formula & symmetry & system & method & remark & result & lab value \\
\hline
Al7P2As5 & R3m & - & PET-OMAD-S (machine-learned potential) & without LO-TO splitting & highest zone-center phonon frequency 441 cm⁻¹ & - \\
LiBaSH & P4/nmm & - & DFT-r2SCAN & without LO-TO splitting & highest zone-center phonon frequency 710 cm⁻¹ & - \\
SiSe2O6 & P2_1/c & - & r2SCAN+D3(BJ) & - & mean electronic relative permittivity 3.307; long-wavelength refractive index (mean over directions) 1.819 & - \\
AuCu2Al & Pmmm & - & DFT (LDA) & - & calculated band gap 0.00 eV & - \\
W4GaGeC2 & P-6m2 & at the lattice parameters of V4GaGeC2 & DFT-r2SCAN & - & mean distance to the nearest neighbour 2.195 Å; mean distance from the W site to its 3 nearest neighbours 2.068 Å & - \\
ordered Al2Sb0.5P0.5Bi & I-4 & - & DFT-r2SCAN & - & hole mass (harmonic mean over directions) 0.193 m_e & - \\
LiZrIrSn & F-43m & - & mBEEF & - & hole mass (harmonic mean over directions) 0.640 m_e & - \\
Hf2TiSi6 & C222 & - & DFT-PBEsol & - & resistivity at 300 K 16.0 μΩ cm & - \\
Mg3MoN4 & Pmn21 & - & PET-OMAD-S (machine-learned potential) & - & lowest optical phonon at the zone centre (negative if imaginary) 143.9 cm⁻¹ & - \\
CaInBr3 & Cmcm & - & DFT-r2SCAN & - & formation energy -1.81 eV per atom & - \\
In3GaAl2N6 & P3m1 & - & r2SCAN+D3(BJ)-ATM & - & volume 13.0 Å³ per atom & - \\
RbK2LuBr6 & R3 & - & DFT-r2SCAN & - & static dielectric constant 5.3 & - \\
V2CGe & P63/mmc & - & DFT-r2SCAN & - & resistivity at 300 K 29.5 μΩ cm & resistivity 21 μΩ cm (295 K) \\
LiLaSe2 & P-3m1 & - & DFT (LDA) & - & mean electron effective mass 0.69 electron masses & - \\
Li2Al & C2/m & - & PET-OMAD-S (machine-learned potential) & without LO-TO splitting & highest zone-center phonon frequency 469 cm⁻¹ & - \\
ordered AlAs0.8Sb0.2 & Imm2 & - & PET-OMAD-S (machine-learned potential) & - & shear modulus (Hill average) 34.36 GPa; Young's modulus (Hill average) 87.20 GPa; Poisson's ratio (Hill average) 0.269; Vickers hardness (empirical estimate) 5.188 GPa; longitudinal speed of sound in a polycrystal 5.316 km/s; transverse speed of sound in a polycrystal 2.989 km/s & - \\
ZnMoN2 & P63/mmc & - & DFT-PBEsol & - & static dielectric constant 32.7 & - \\
TlGa3Al2P6 & P3m1 & - & DFT-r2SCAN & without LO-TO splitting & highest zone-center phonon frequency 459 cm⁻¹ & - \\
ZrAuCuIn & F-43m & - & DFT-HSE06 & - & calculated band gap 0.00 eV & - \\
La6As2SbBi3 & C2/m & - & MACE-MPA-0 (machine-learned potential) & - & formation energy -1.25 eV per atom & - \\
RuPtNi2Ge2 & P4mm & - & HSE12s & - & calculated band gap 0.00 eV & - \\
Mg3Mn3Se4Te2 & P3m1 & - & HISS & not the ground state & calculated band gap 1.79 eV & - \\
LaScPt2Zn & F222 & - & PBEsol+SOC & - & calculated band gap 0.00 eV & - \\
Hf2AlO & P6_3/mmc & - & DFT (LDA) & - & density of states within about 0.2 eV of the Fermi level 0.538 states/eV per atom & - \\
ZrTaSnS6 & P3m1 & under 2 GPa & r2SCAN+D3(BJ) & - & volume 20.6 Å³ per atom & - \\
CuNi5B6 & Cm & - & PET-OMat-S (machine-learned potential) & - & shear modulus (Hill average) 66.98 GPa; Young's modulus (Hill average) 179.6 GPa; Poisson's ratio (Hill average) 0.340; longitudinal speed of sound in a polycrystal 6.517 km/s; transverse speed of sound in a polycrystal 3.206 km/s; elastic Debye temperature 516.0 K & - \\
Cd5HgS4Se2 & C2 & - & rVV10 & - & hole mass (harmonic mean over directions) 0.760 m_e; shear modulus (Hill average) 17.43 GPa; Young's modulus (Hill average) 44.76 GPa; highest zone-centre vibration of the computed cell 306.2 cm⁻¹; energy of mixing from Hg3S2Se and Cd3S2Se in the C2 structure 6.051 meV/atom; Poisson's ratio (Hill average) 0.284 & - \\
BaPbTi3O8 & Cm & - & rSCAN & doubtful: it includes the strain energy of another functional's geometry & formation energy -3.08 eV per atom & - \\
SrSnS2 & Cm & - & DFT-r2SCAN & - & volume 26.9 Å³ per atom & - \\
Sc2AgGa3 & P3m1 & - & DFT-r2SCAN & - & volume 18.4 Å³ per atom & - \\
LaCuSi2 & R-3m & - & DFT-PBEsol & - & bulk modulus 101 GPa & - \\
Cd2PbS2Te & P3m1 & - & PBEsol+D3 & - & volume 30.8 Å³ per atom & - \\